DFT results

## La3Cu2Zn (P4/mmm), (110) surface, 10.3 Å film
PBEsol results
WF: 2.80 eV

## stannite CdCu2GeSe4 (I-42m, No. 121)
TPSSh results
computed maximum bandgap in the neighbourhood of the Fermi energy: 0.613 eV
computed HOMO-LUMO gap: 0.613 eV
experiment: band gap 1.2 eV (tetragonal stannite, single crystal, 300 K, optical absorption)